DFT results

ordered Sn2Te2.5S0.5 (space group C2/m, No. 12) by PET-MAD-S 1.6 (machine-learned potential) (remark: doubtful: it relaxed to a cell whose proportions differ from the given one's by over 8%) -> volume 31.6 Å³ per atom
FeV (space group P4/mmm, No. 123) by DFT (r2SCAN) (remark: doubtful) -> net moment 0.90 μB per atom [measured: FeV (Pm-3m): net moment = 0.41 μB/atom (roughly)]
Pt5Cr3 (space group P4/mmm, No. 123) by PET-OMat-S (machine-learned potential) (remark: doubtful: it relaxed to a cell whose proportions differ from the given one's by over 8%) -> volume 14.0 Å³ per atom
Cu2Fe3 (space group P-3m1, No. 164) by MACE-MPA-0 (machine-learned potential) -> volume 13.5 Å³ per atom
CrB-type VB, uniaxial strain ε = -1.5% along [100] by SevenNet-0 (machine-learned potential) -> volume 9.0 Å³ per atom [measured: unstrained VB (Cmcm): volume = 9.16 Å³/atom (295 K, diffraction)]
GaPu3 (space group P4mm, No. 99) by DFT-PBEsol -> computed band gap 0.00 eV
ordered Mg0.5Zn0.5Se (space group P-6m2, No. 187), uniaxial strain ε = +2% along [0001] by DFT (LDA) -> volume 23.1 Å³ per atom
Ag2SrGeO4 (space group I222, No. 23) by mBEEF -> median energy of the optical transitions 7.249 eV
CdLiKO2 (space group C2/m, No. 12) by SevenNet-0 (machine-learned potential) -> volume 16.1 Å³ per atom
Mo3Pt3Co2 (space group Pmm2), +3% shear strain between [001] and [100] by DFT (r2SCAN) -> net moment 0.44 μB per atom
PbSn4Se5 (space group I4/m, No. 87) by MS2 (remark: doubtful: it includes the strain energy of another functional's geometry) -> energy of formation -0.42 eV per atom
C14H12F12I2N2 (space group P-1), at 2 GPa by r2SCAN+D3(BJ) (remark: doubtful) -> mean electron mass 6.47 electron masses
Co6SiSb (space group P4/mmm, No. 123) by DFT-PBEsol -> energy of formation -0.14 eV per atom
ZnAu6V (space group P4/mmm, No. 123) by DFT (LDA) -> net moment 0.00 μB per atom
Pd3Au2AgIn2 (space group R3m) by hybrid DFT (HSE06) -> density of states within about 0.2 eV of the Fermi level 0.298 states/eV per atom
3R-MoSe2 (space group R3m) by r2SCAN+D3(BJ) -> volume 20.5 Å³ per atom
HgZn2P6F6 (space group C2/m, No. 12) by r2SCAN+rVV10 -> mean distance from the P site to its first shell of neighbours 2.252 Å
PdCo3Mn (space group Imm2, No. 44) by MACE-MPA-0 (machine-learned potential) (remark: without LO-TO splitting) -> top optical phonon 191 cm⁻¹
Y4AgLi3Se8 (space group P-3m1, No. 164) by DFT (r2SCAN) -> elastic constant C33 86.07 GPa, elastic constant C44 14.07 GPa, Poisson's ratio (Hill average) 0.283, longitudinal speed of sound in a polycrystal 4.004 km/s, transverse speed of sound in a polycrystal 2.204 km/s, elastic Debye temperature 254.8 K
PbNb5 (space group Cmmm, No. 65) by BEEF-vdW -> volume 19.1 Å³ per atom
MnZn2 (space group P4/mmm) by PET-OMat-S (machine-learned potential) (remark: not the ground state) -> bulk modulus 63 GPa
Ni5Ir (space group P-62m, No. 189), at 16 GPa by DFT-PBEsol -> density of states within about 0.2 eV of the Fermi level 1.589 states/eV per atom, spin polarisation near the Fermi level -45.46 %, largest spin moment on one atom 0.682 μB
C24H56BiI9N4 (space group P-1, No. 2), uniaxial strain ε = -1.5% along [010] by r2SCAN+SOC -> mean electron mass 3.12 electron masses
CCl3F3Ge (space group C2/m), +3% uniaxial strain along [100] by evGW@r2SCAN -> computed band gap 9.75 eV